First-principles data

MgNi<sub>2</sub>Sn<sub>2</sub> (P-3m1, No. 164)
functional: r2SCAN
K<sub>0</sub>: 102 GPa

ordered Zr<sub>0.5</sub>Ti<sub>0.5</sub>O<sub>2</sub> (P2/c, No. 13)
functional: HSE06
computed electronic band gap: 4.80 eV
experiment: Zr0.5Ti0.5O2 (alloy, Pbcn): band gap = 3.65 eV (diffuse reflectance at room temperature)

CrH<sub>2</sub> (Pnma, No. 62)
functional: PBEsol
volume: 5.3 Å3/atom

LaPdPb (P-62m, No. 189)
functional: PBE
ρ<sub>calc</sub>: 9.83 g/cm^3
energy relative to the most stable decomposition products: -50 meV/atom
cohesive energy E<sub>c</sub>: 4.39 eV per atom
density of states at the Fermi level: 0.36 per eV per atom

WCrSi (Cmcm, No. 63)
functional: r2SCAN
volume: 12.8 Å3/atom

FeRu3Sn2 (P-3m1)
functional: PBE
ΔH<sub>f</sub>: -0.01 eV per atom

SrLa<sub>2</sub>Ga<sub>2</sub>O<sub>7</sub> (I4mm, No. 107)
functional: PBE0
volume: 12.6 Å3/atom

ReIrSi<sub>3</sub> (Pcca, No. 54), non-spin-polarized
functional: r2SCAN
ρ<sub>calc</sub>: 10.68 g/cm^3
cohesive energy E<sub>c</sub>: 6.07 eV per atom
density of states at the Fermi level: 0.07 per eV per atom

CsICl2 (R-3m)
functional: HSE06
computed electronic band gap: 3.34 eV

KAlGeO<sub>4</sub> (P6<sub>3</sub>, No. 173)
functional: HSE06
computed electronic band gap: 5.70 eV

MgI<sub>2</sub> (P-3m1, No. 164)
functional: PBE
ΔH<sub>f</sub>: -1.07 eV per atom
experiment: formation enthalpy = -86 kcal/mol, or -1.24 eV/atom (298 K)

Cs<sub>3</sub>CoO<sub>3</sub>(O<sub>2</sub>) (C2/m, No. 12)
functional: r2SCAN+U
net magnetization: 0.11 μB per atom